Simulation summary

Crystal; Symmetry; Theory; Bulk modulus [GPa]; measured
ε-FeO(OH); Pmn21; r2SCAN+U; 145; bulk modulus 142.8 GPa (powder, energy-dispersive XRD in a multi-anvil press)
La3Rh4Zn4; Immm; DFT-r2SCAN; 100; -
hexagonal HfTa2W2B4C3; P-6m2, no. 187; DFT-PBEsol; 331; -
monoclinic Mg4(BH4)(BO3)2F; C2, no. 5; r2SCAN+rVV10; 67; -
monoclinic MgV2O6 (magnesium metavanadate); C2/m, no. 12; r2SCAN+rVV10; 97; -
CoNi4Cu; Pmmm; DFT-r2SCAN; 210; -
monoclinic As2TeSe2; P21/c, no. 14; r2SCAN+D4; 19; -
tetragonal HfIr12In3B2; P-4m2, no. 115; DFT-r2SCAN; 277; -
NiAs-type chromium(II) selenide; P63/mmc, no. 194; DFT-r2SCAN; 85; -
alpha-tin monoxide; -; r2SCAN+rVV10; 46; bulk modulus 35 GPa (powder, energy-dispersive X-ray diffraction under pressure)
monoclinic B4CN4; Cm, no. 8; r2SCAN+rVV10; 146; -
rhombohedral Mg2BN2F; R-3m, no. 166; r2SCAN+rVV10; 92; -
hexagonal Zr2Ta2Mn3; P6/mmm, no. 191; DFT-r2SCAN; 122; -
monoclinic LiAg2F6; C2/c, no. 15; DFT-r2SCAN; 60; -
monoclinic GeTcO4; P21/c, no. 14; DFT-r2SCAN; 239; -
rock-salt SnSe; Fm-3m; r2SCAN+rVV10; 56; SnSe (alpha-SnSe, GeS type, orthorhombic Pnma): bulk modulus 31.1 GPa (synchrotron powder XRD in DAC)
monoclinic Cu2Mg3MnV4O16; C2/m, no. 12; r2SCAN+U; 117; -
rhombohedral InMoO3; R3c, no. 161; DFT-r2SCAN; 187; -
trigonal YCuSe2; P3m1, no. 156; r2SCAN+rVV10; 71; -
hexagonal Cr2GaC (chromium gallium carbide); P63/mmc, no. 194; DFT-r2SCAN; 143; bulk modulus 188 GPa (MAX phase)
tetragonal Cu7Co17O32; P-4m2, no. 115; r2SCAN+U; 211; -
triclinic MnPd8; P-1, no. 2; DFT-r2SCAN; 174; -
tetragonal Cs3Mn3InAsF9; P-421m, no. 113; DFT-r2SCAN; 65; -
SrCaRu2Os2As4; C222; DFT-r2SCAN; 77; -